Calculated properties

| compound | symmetry | system | measured | functional | remark | result |
|---|---|---|---|---|---|---|
| MoPt4 | I4/m, no. 87 | - | - | MEAM (force field) | - | volume 15 Å³/atom |
| SrCa3Pt2Pd | R-3m, no. 166 | R-3m order with 50% unlike pairs | - | PBEsol | - | formation enthalpy -0.7 eV atom⁻¹ |
| Fe5CoPd2Ni2 | P4/mmm, no. 123 | -2% biaxial strain in the (001) plane | - | HSE06 | doubtful: the cell isn't fully relaxed | magnetization M 2.1 Bohr magnetons per atom |
| C52H62Si2 | P-1, no. 2 | at 3 GPa | C52H62Si2 (P-1): a = 7.7, b = 8.246, c = 17.916 Å (single crystal, 123 K, single-crystal X-ray diffraction, on the paper's own axes) | r2SCAN+D3(BJ) | - | a-axis lattice constant 7.062 Å; b 7.621 Å; c 17.51 Å; crystal density 1.365 g/cm³; mean nearest-neighbour distance 1.146 Å; minimum first-shell coordination distance d_min of Si 1.808 Å |
| Al7PSb6 | I-4m2, no. 119 | - | - | r2SCAN+rVV10 | - | formation enthalpy -0.3 eV atom⁻¹ |
| Fe3B | I-42m, no. 121 | -2.4% biaxial strain in the (100) plane | - | PET-OMat-S (machine-learned potential) | - | volume 9 Å³/atom |
| Hf2PtGe | P21/m, no. 11 | - | - | HISS | - | volume 19 Å³/atom |
| MgGa2SnN4 | Pmm2, no. 25 | -3.6% uniaxial strain along [010], other dimensions held | - | HSE06 | - | mean nearest-neighbour distance 1.947 Å; minimum first-shell coordination distance d_min of Ga 1.870 Å; maximum distance from Ga to its first-shell neighbors 2.016 Å |
| Cu5Zn4In | P4/mmm, no. 123 | +1.6% uniaxial strain along [110] | - | PBEsol | - | calculated band gap Eg 0.0 eV |
| RuNi3 | Pm-3m, no. 221 | on the lattice of RuPd3 | - | WC | - | K0 58 GPa |
| CoAu3 | Pm-3m, no. 221 | on the lattice of CoPt3 | - | HSE06 | doubtful: the run may have ended in a false, metastable or unconverged electronic or spin state | K0 271 GPa |
| Ir2NiCuAl2 | P4mm | - | - | r2SCAN | - | average DOS within approximately ±0.4 eV of the Fermi level 0.489 states/eV per atom |
| Na3TaF8 | C2/c | +2% biaxial strain in the (100) plane | - | B1WC | - | calculated Eg^dir 6.813 eV |
| TiNiAl6 | C2, no. 5 | -2.4% uniaxial strain along [100], other dimensions held | - | r2SCAN | - | calculated band gap Eg 0.0 eV |
| Al4Co | Cmmm, no. 65 | - | - | r2SCAN | - | average DOS within approximately ±0.2 eV of the Fermi level 0.252 states/eV per atom |
| MgHgZnS3 | P3m1, no. 156 | - | - | PBEsol | - | elastic stiffness c13 45.53 GPa; elastic stiffness c33 112.4 GPa; elastic stiffness c44 16.01 GPa; Poisson's ratio (Voigt–Reuss–Hill average) 0.359; aggregate compressional wave velocity VP 4.342 km s⁻¹; vt (polycrystal) 2.034 km s⁻¹ |
| Mo3Co3Cu | R3m, no. 160 | at 16 GPa | - | r2SCAN | - | magnetization M 0.6 Bohr magnetons per atom |
| Ti5In | Cmmm, no. 65 | +0.75% uniaxial strain along [010] | - | r2SCAN | - | maximum distance from In to its first-shell neighbors 3.000 Å |
| Ir8Ga | I4/mmm, no. 139 | - | - | GAM | - | volume 14 Å³/atom |
| Ba4CuNiF12 | C2/m, no. 12 | - | - | r2SCAN | - | average of the 6 shortest interatomic distances from the Ni site 1.985 Å |
| VCrFe4Pt18 | I4/mmm, no. 139 | -2.4% biaxial strain in the (001) plane | - | PBEsol | not the ground state | magnetization M 0.9 Bohr magnetons per atom |
| MgZrAu | P4/nmm | - | - | PET-OMat-S (machine-learned potential) | - | lowest optical phonon frequency at Γ (imaginary shown as negative) 55.56 cm^-1 |
| SrCr2O5 | P21/m, no. 11 | - | - | HSE06 | doubtful: it includes the strain energy of another functional's geometry | formation enthalpy -2.2 eV atom⁻¹ |
| Si6H12N3OP | R3m, no. 160 | - | - | MACE-MPA-0+D3(BJ) (machine-learned potential) | doubtful: it relaxed to a cell whose proportions differ from the given one's by over 8% | formation enthalpy -0.4 eV atom⁻¹ |
| ZrMoS2Te2 | P-6m2, no. 187 | - | - | r2SCAN+rVV10 | - | formation enthalpy -1.0 eV atom⁻¹ |
| Mo4CrSi3 | I4/mcm, no. 140 | -1% biaxial strain in the (100) plane | - | GAM | - | average DOS within approximately ±0.4 eV of the Fermi level 0.712 states/eV per atom |
| ErPdAs | F-43m, no. 216 | - | - | HSE06 | doubtful | calculated band gap Eg 0.4 eV |
| ordered Mg0.4Cd0.6S0.6Se0.4 | Imm2, no. 44 | +1% uniaxial strain along [001], other dimensions held | - | HSE06 | - | calculated Eg^dir 2.321 eV; strain energy 0.387 meV atom⁻¹; uniaxial stress (+ tensile, − compressive) 0.663 GPa |
| La2Pt3ZnSn4 | P-4m2 | -1.5% biaxial strain in the (001) plane | - | OFR2 | - | average DOS within approximately ±0.2 eV of the Fermi level 0.408 states/eV per atom |
| Ag2F3 | P4/mmm, no. 123 | - | - | SCAN | doubtful: it includes the strain energy of another functional's geometry | formation enthalpy -1.1 eV atom⁻¹ |
| CaGa2Se2Te2 | Cccm | - | - | PBEsol | - | calculated Eg^dir 1.049 eV |
| ordered Ba0.8Ca0.2Te | R-3m, no. 166 | -1.5% biaxial strain in the (0001) plane | - | PBEsol | - | calculated Eg^dir 1.771 eV |